DFT results

Al2Pt2Ba (I4/mmm)
functional: r²SCAN
average C_abs/V of a small sphere in water (λ = 700–1350 nm): 3.9 μm² per μm³
average C_abs/V of a small sphere in water (λ = 400–700 nm): 30.1 μm² per μm³

Zn2NaAs2H (P3m1)
functional: r²SCAN
calculated bandgap energy: 0.5 eV

B1 CdSe
functional: r²SCAN
V/N: 23 A^3/atom
experimental value: CdSe (P63mc): volume = 28.05 Å³/atom (diffraction)

IrCaSi3 (I4mm), element: Ca
functional: r2SCAN+rVV10
main component Vzz of the calcium EFG tensor: 1.21 10²¹ V/m²
ηQ(Ca): 0.00
calcium-43 nuclear quadrupole coupling constant: 1.19 MHz
highest ⁴³Ca NQR frequency: 0.26 MHz

L12 SnNi3 (Pm-3m)
functional: r²SCAN
calculated bandgap energy: 0.0 eV
experimental value: SnNi3 (P63/mmc): band gap = 0 eV (metallic, no gap)

SiAsH (Cmc2_1)
functional: HSE06+D3
calculated bandgap energy: 2.7 eV

CdLi2GeO4 (I-42m)
functional: r²SCAN
CBM effective mass: 0.35 m₀

AgS2 (Pa-3)
functional: PBEsol with the coupling to phonons
linear specific heat coefficient: 5.07 mJ/(mol K²)

Lu2CI2 (P-3m1)
functional: HSE
calculated bandgap energy: 1.1 eV

CaAl2Si2-type Mg2BaAs2, temperature: 300, bands: hse06, carriers: electrons, doping: 19
functional: AMSET (r2SCAN's bands fitted to HSE06's, with spin-orbit coupling)
AMSET thermopower at n = 10¹⁹ cm⁻³ and T = 300 K: -311 μV/K
AMSET power factor at 300 K and optimal electron doping: 34.7 μW/(cm K²)
zT_max (n-type, 300 K, assumed κ_lat): 0.62

Sr3BaH4I4 (P4mm)
functional: r²SCAN
formation energy: -1.4 eV per atom

EuCN2 (Pnma)
functional: time-dependent r2SCAN
main EELS peak energy (TDDFT): 32.1 eV